DFT results

| Crystal | Space group | Case | lab value | Functional | Remark | Heat of formation [eV/atom] |
|---|---|---|---|---|---|---|
| CuPt-ordered InGaSb2 | R3m, #160 | - | - | MS2 | doubtful: it includes the strain energy of another functional's geometry | -0.08 |
| Cs2Au2I3Br3 | Fmm2, #42 | - | - | SevenNet-l3i5 (machine-learned potential) | - | -0.92 |
| Cd4Zn2Se3Te3 | Cm, #8 | - | - | LDA | - | -0.46 |
| B2 RuTi | Pm-3m | - | formation enthalpy = -154 kJ/mol (by calorimetry) | PBE | - | -0.75 |
| InBAl2Sb3P | Amm2, #38 | - | - | SevenNet-0 (machine-learned potential) | - | 0.01 |
| KNaAg4S3 | Cm | - | - | PET-OMAD-S (machine-learned potential) | - | -0.45 |
| Co2NiSi6 | P-3m1, #164 | - | - | PBE | - | -0.46 |
| HfGeO4 | I41/a, #88 | - | - | PBE | doubtful: it includes the strain energy of another functional's geometry | -2.53 |
| PbTiCl3I3 | P3 | sheet, 1 layer | - | PET-OMat-S+D3(BJ) (machine-learned potential) | - | -1.27 |
| NbAs2 | C2/m, #12 | - | - | PBE | - | -0.54 |
| TaFe3 | Fm-3m, #225 | - | - | PET-OMat-S (machine-learned potential) | - | -0.10 |
| TaMoS4 | C2/m, #12 | - | - | LDA | doubtful: it includes the strain energy of another functional's geometry | -1.25 |